We ran BEEF-vdW on Y3TiO (Pm-3m, no. 221) and found that its calculated band gap is 0.00 eV.
When Rb2CaMgSb2 (P-4m2, no. 115) is calculated with revTPSS, the calculated band gap is 1.38 eV.
When Ru2Ni4Al2C (P4/mmm) is calculated with SCAN+rVV10, the calculated band gap is 0.00 eV.
When A15 Mo3Si (Pm-3n, no. 223) is calculated with r2SCAN+SOC, the calculated band gap is 0.00 eV. When it is measured, the band gap is 0 eV (a metal, no gap).